{"compound": "monoclinic Li2Se3Sn", "space_group": "Cc", "system": "neutral Sn-site vacancy", "method": "r2SCAN+rVV10", "net moment change per monovacancy (ΔM_vac) [μB]": 0.00}
{"compound": "tetragonal AgGaMg2S4", "space_group": "I-42m", "method": "the study of doping limits (r2SCAN, against HSE06's band edges)", "EF − EV at the p-type doping limit [eV]": 0.83, "n-type doping limit below the CBM [eV]": 0.84}
{"compound": "CoIr", "space_group": "I41/amd", "system": "(213) surface", "method": "r2SCAN", "surface energy [J m⁻²]": 2.37}
{"compound": "orthorhombic In9Ir4Nd11", "space_group": "Cmmm", "method": "r2SCAN", "formation enthalpy [eV per atom]": -0.73}
{"compound": "BaMg(CO3)2", "space_group": "R-3c", "method": "HSE06", "V/N [A^3/atom]": 12.4, "measured": "BaMg(CO3)2 (R32): volume = 12.21 Å³/atom (diffraction)"}
{"compound": "monoclinic AsBePSi", "space_group": "Cc", "system": "start: r²SCAN", "method": "G₀W₀@r2SCAN", "smallest direct quasiparticle gap from G0W0 on top of r2SCAN [eV]": 1.98, "smallest vertical gap minus band gap by single-shot GW on r2SCAN orbitals [eV]": 0.00}
{"compound": "triclinic BBeLiO3", "space_group": "P-1", "method": "r2SCAN+rVV10", "shear modulus G [GPa]": 54, "Young's modulus E [GPa]": 138}
{"compound": "triclinic Co13Pd2", "space_group": "P-1", "method": "r2SCAN", "formation enthalpy [eV per atom]": 0.04}